Cu3Se2 [P-421m] by r2SCAN -> total magnetic moment per atom 0.11 Bohr magnetons per atom
orthorhombic NiCu$_2$O$_3$ [Pmmn] by r²SCAN+U -> total magnetic moment per atom 0.00 Bohr magnetons per atom
Na2MnP2O7 [P-1] by r²SCAN+U -> total magnetic moment per atom 0.00 Bohr magnetons per atom
monoclinic V$_5$Te$_8$ [C2/m] by r²SCAN+rVV10 -> total magnetic moment per atom 0.71 Bohr magnetons per atom
Ca3IrO6 [R-3] by r2SCAN -> total magnetic moment per atom 0.00 Bohr magnetons per atom
tetragonal FeCu$_2$GeSe$_4$ [I$\bar{4}$2m] by r2SCAN -> total magnetic moment per atom 0.00 Bohr magnetons per atom
monoclinic Cr$_2$Sr$_3$O$_8$ [C2] by r²SCAN+U -> total magnetic moment per atom 0.15 Bohr magnetons per atom; vs lab value: Cr2Sr3O8 (monoclinic, orbitally ordered, C2/c): saturation moment per atom 0.1515 μB (single crystal, in a saturating field, 1.5 K, pulsed high-field magnetisation)
Ba2Ni2Ga [R-3m] by r²SCAN+rVV10 -> total magnetic moment per atom 0.19 Bohr magnetons per atom